Ga2AlAs2Bi in I-4m2, no. 119, in the unit cell of Ga2AlAs2Sb / GGA-PBEsol / theoretical energy gap 0.00 eV
Pb7C in Amm2, no. 38 / r²SCAN (remark: doubtful: the result may have an error that comes from the set-up or the analysis) / average distance from the Pb site to its first coordination shell 3.042 Å
CdZnSSe in P3m1, +3.38% shear strain between [0001] and [11-20] / PET-MAD-S 1.6 (machine-learned potential) / energy relative to the unstrained structure 1.443 meV per atom / shear component of the stress tensor 0.574 GPa
CoIr2Si6 in Immm, no. 71 / GGA-PBE / crystallographic density Dx 7.674 g cm⁻³ / avg. NN distance rNN 2.364 Å / a 3.901 Å / b-axis lattice constant 5.766 Å / cell length c 11.77 Å / average Ir-site bond length (8 nearest neighbors) 2.480 Å
LaAlO3 in P3m1 / GGA-PBEsol (remark: without LO-TO splitting) / maximum zone-center phonon frequency (no LO-TO splitting) 710 cm-1
HfSn3Se8 in Pm-3m, no. 221 / GGA-PBEsol / density of states N(E) averaged over approximately EF ± 0.4 eV 0.732 states/eV per atom
chalcopyrite MgSiP2 in I-42d, -0.8% uniaxial strain along [001] / GGA-PBEsol (remark: doubtful) / direction-averaged optical dielectric constant 8.874 / isotropically averaged refractive index n(λ → ∞) 2.979 [lab value: unstrained MgSiP2 (I-42d): electronic permittivity = 7.622 (single crystal, along c, ellipsometry)]
2H-AlP / DFT-LDA / frequency of the lowest Γ-point optical mode (negative values denote imaginary frequencies) 99.80 cm-1
SnTi3N4Cl4 in Cmm2, no. 35 / PET-OMat-S+D3(BJ) (machine-learned potential) (remark: without LO-TO splitting) / maximum zone-center phonon frequency (no LO-TO splitting) 783 cm-1
L10 GaMn in P4/mmm, no. 123 / DFT-LDA (remark: not the ground state) / total magnetic moment per atom 0.00 μ_B/atom
corundum-type In2O3 in R-3c, +3% biaxial strain in the (0001) plane / GGA-PBEsol / theoretical direct gap Eg,dir 0.930 eV [lab value: unstrained In2O3 (cubic bixbyite, Ia-3): optical gap = 3.75 eV]
Ga3Al3As2Sb4 in Cm / GGA-PBE / directional harmonic mean hole mass ⟨1/mh*⟩⁻¹ 0.131 m₀
ordered Al0.5Ga0.5N in P3m1, no. 156, ε_biax = -3% in the (11-20) plane / PET-MAD-S 1.6 (machine-learned potential) (remark: without LO-TO splitting) / maximum zone-center phonon frequency (no LO-TO splitting) 756 cm-1
ordered Hf0.5Zr0.5Se2 in P-4m2, no. 115 / MACE-MPA-0 (machine-learned potential) / atomic volume 24.2 Å³ per atom
Hf4CN3 in Cmmm / GGA-PBE / density of states N(E) averaged over approximately EF ± 0.2 eV 0.252 states/eV per atom
WGeO4 in P4/mmm / rev-vdW-DF2 / atomic volume 9.8 Å³ per atom
GeSiN2O in Cc, no. 9 / PBE0@PBE / theoretical direct gap Eg,dir 5.956 eV
spinel MgCo2O4 / r²SCAN / total magnetic moment per atom 0.00 μ_B/atom
SnPt2S6 in P-3m1, no. 164 / rev-vdW-DF2 / ΔHf -0.52 eV/atom
trirutile Ta2VO6, FM / PBE+U / total magnetic moment per atom 0.33 μ_B/atom
Ir2FeSn in Fm-3m, no. 225 / GGA-PBEsol / crystallographic density Dx 15.47 g cm⁻³ / avg. NN distance rNN 2.691 Å / a 6.214 Å / average Ir-site bond length (8 nearest neighbors) 2.691 Å
GeO2 in I41/amd / SCAN / theoretical direct gap Eg,dir 3.502 eV [lab value: GeO2 (rutile, P42/mnm): band gap = 4.68 eV]
SiGe in Cm, +1.6% biaxial strain in the (010) plane / Tersoff (force field) / frequency of the lowest Γ-point optical mode (negative values denote imaginary frequencies) 143.3 cm-1
K2CoNiF6 in P4/mmm / GGA-PBEsol (remark: doubtful: the run may have ended in a false, metastable or unconverged electronic or spin state) / a 4.007 Å / cell length c 8.062 Å / crystallographic density Dx 3.975 g cm⁻³ / avg. NN distance rNN 2.165 Å / minimum first-shell coordination distance d_min of Co 2.003 Å / distance from Co to its farthest first-shell neighbor 2.026 Å
Sc2O2Se in I4/mmm, no. 139 / rev-vdW-DF2 / average electron effective mass 3.24 m₀
ordered CdS0.6Se0.4 in R3m, no. 160 / vdW-DF2 / directional harmonic mean hole mass ⟨1/mh*⟩⁻¹ 0.148 m₀
SnS, sheet / HSE / theoretical direct gap Eg,dir 1.844 eV
KBiRu2O6 in Imm2, no. 44, uniaxial strain ε = -3% along [001] / SevenNet-l3i5 (machine-learned potential) / energy relative to the unstrained structure 3.535 meV per atom / uniaxial stress σ (positive in tension) -3.178 GPa
WNi2 in I4/mmm / PET-OMat-S (machine-learned potential) (remark: doubtful: the cell is unstable against strain in DFT) / elastic stiffness constant C11 225.5 GPa / elastic stiffness constant C12 304.8 GPa / elastic stiffness constant C13 191.1 GPa / elastic stiffness constant C33 414.6 GPa / elastic stiffness constant C44 119.3 GPa
Ba2ZrPbO6 in P4/mmm, no. 123, ε_biax = -1.5% in the (001) plane / GGA-PBE (remark: doubtful: the gap is so narrow that the bands may be inverted) / directional harmonic mean hole mass ⟨1/mh*⟩⁻¹ 1.504 m₀
CoNi2Si6 in Immm, no. 71 / GGA-PBEsol / atomic volume 12.7 Å³ per atom
BaSc2TiO6 in R32, at 10 GPa / MACE-MPA-0 (machine-learned potential) / atomic volume 12.6 Å³ per atom